{"formula": "bismuth cobalt gallium oxide BiCoGaO₆", "sg": "P2₁", "xc": "r2SCAN+U+rVV10", "remark": "the magnetic order is undecided", "net magnetic moment μ [μ_B/atom]": 0.1}
{"formula": "MgZr(BO3)2", "sg": "R-3", "xc": "AFQMC on cohesion (with the RPA's size correction)", "AFQMC cohesive energy [eV/atom]": 6.72, "correlation share of E_coh [%]": 28}
{"formula": "vanadium pentoxide", "sg": "C2/c", "xc": "r2SCAN meta-GGA", "shear modulus [GPa]": 18, "modulus of elasticity [GPa]": 45}
{"formula": "Ba₃Mn₂As₂Te₂ (011)", "sg": "Pnma", "xc": "r2SCAN+rVV10", "surface formation energy [J m⁻²]": 0.7}
{"formula": "Cu₅GaO₃S", "sg": "Pca2₁", "xc": "r2SCAN+rVV10", "ΔEf [eV/atom]": -0.7}
{"formula": "tetragonal NaTaO3", "sg": "P4/mbm", "xc": "r2SCAN meta-GGA", "atomic volume [A^3/atom]": 12, "experimental value": "NaTaO3 (Pnma): volume = 12.54 Å³/atom (diffraction)"}
{"formula": "LiB2C5N", "sg": "Amm2", "xc": "r2SCAN meta-GGA", "net magnetic moment μ [μ_B/atom]": 0.0}
{"formula": "Ti₂(CN₂)₃", "sg": "R-3c", "xc": "r2SCAN meta-GGA", "ΔEf [eV/atom]": -0.5}